Simulation summary

With r2SCAN, we obtain for monoclinic Ca₂HfGeO₆ [P2₁/c, monoclinic] an incompressibility of 188 GPa. With r2SCAN, we obtain for orthorhombic RbHfAsS [Pmmn, orthorhombic] a formation energy ΔEcp relative to the most competing phases of 27 meV atom⁻¹ and an electronic density of states at the Fermi level N(EF) of 0.00 per eV per atom. Calculations on orthorhombic CuMnVO₄ [Cmcm, orthorhombic] with r2SCAN+U yield a largest atomic magnetic moment of 4.22 μB, a μ0M of 0.00 T and an energy by which FM order is favored over the best competing order of -7 meV per magnetic atom. Experimentally, CuNb2O6 (P21/c) has a volume of 11.35 Å³/atom (diffraction). With r2SCAN, we obtain for monoclinic CuNb₂O₆ a mean atomic volume of 11 Å³ per atom. With r2SCAN, we obtain for tetragonal CsIr₂Ge₂ [I4/mmm, tetragonal] a computed E_gap of 0.0 eV. With r2SCAN+U, we obtain for rhombohedral Li₂Mg₉HfW₄O₂₄ [R3, rhombohedral] a ΔHf of -2.8 eV atom⁻¹. With HSE06, we obtain for monoclinic Li₂ScHfN₃ [P2₁/m, monoclinic] a computed Eg (direct) of 2.47 eV and a computed electronic band gap Eg with SOC included of 2.32 eV. Calculations on CuGeSiP3 [Cm] with r2SCAN yield an incompressibility of 98 GPa. Calculations on the (0001) face of trigonal GaTeI [P3m1, trigonal] with r2SCAN+D4 yield a γ_surf of 0.1 J m⁻². When MgTa2O6 (P42/mnm) is measured, the volume is 11.38 Å³/atom (diffraction). With r2SCAN, we obtain for orthorhombic MgTa₂O₆ [Pbcn, orthorhombic] a mean atomic volume of 11 Å³ per atom. With HSE06, we obtain for tetragonal BaPdSnSe₄ [I4/mcm, tetragonal] a computed E_gap of 1.8 eV. Calculations on tetragonal CsNi₄P₃ [P4/mmm, tetragonal] with r2SCAN yield an incompressibility of 73 GPa. Calculations on the (0001) face of trigonal Pt₁₃Te₂₃ [P31m, trigonal] (slab: large) with the study of adsorption in BEEF-vdW (on RPBE's structures) yield a BEEF-vdW ensemble spread in ΔE_ads(OH) of 0.18 eV, a BEEF-vdW ensemble spread in ΔE_ads(OOH) of 0.31 eV and a spread of the binding energy difference between adsorbed OH and OOH across the BEEF-vdW ensemble of 0.16 eV. Calculations on tetragonal Cs₃TlCl₄ [P4/mmm, tetragonal] with evGW0 from r2SCAN yield a minimum vertical QP gap in eigenvalue-only self-consistent GW with fixed W (evGW0) of 7.17 eV. Calculations on hexagonal YPt₃Be₂ [P6/mmm, hexagonal] with r2SCAN yield a net magnetization of 0.0 μB/atom. Calculations on Ra2CePtO6 [P63/mmc] with r2SCAN+U yield a ρ of 9.02 g/cm3 and a formation energy ΔEcp relative to the most competing phases of 20 meV atom⁻¹. In the lab, MgSiO3 (perovskite) shows a shear modulus of 177 GPa (single crystal, aggregate average, Brillouin spectroscopy). In the lab, MgSiO3 (phase not stated) shows a Young's modulus of 90 GPa (ceramic). With r2SCAN, we obtain for low clinoenstatite MgSiO₃ a G-modulus of 79 GPa and a modulus of elasticity of 192 GPa. Calculations on Zr4PbO2 [P63/mmc] with r2SCAN yield a G-modulus of 74 GPa and a modulus of elasticity of 190 GPa. Calculations on orthorhombic LiBiS₂ [Cmme, orthorhombic] with an optimally tuned hybrid with spin-orbit coupling yield a computed E_gap of 1.3 eV. With evGW0, we obtain for tetragonal Li₂TlCa₄InO₈ [I4mm, tetragonal] a computed E_gap of 1.3 eV. With r2SCAN, we obtain for D03 Fe₃Co a ΔHf of -0.1 eV atom⁻¹. Calculations on Na2LiGe3S6 [P-1] with HSE06 yield a mean atomic volume of 24 Å³ per atom. With r2SCAN, we obtain for tetragonal Cu₄Ga₃IrTe₈ [P4̄, tetragonal] a mean atomic volume of 27 Å³ per atom. Calculations on monoclinic NaCa₂LaFe₂O₆(TeO₃) [P2₁, monoclinic] with r2SCAN yield a net magnetization of 0.0 μB/atom.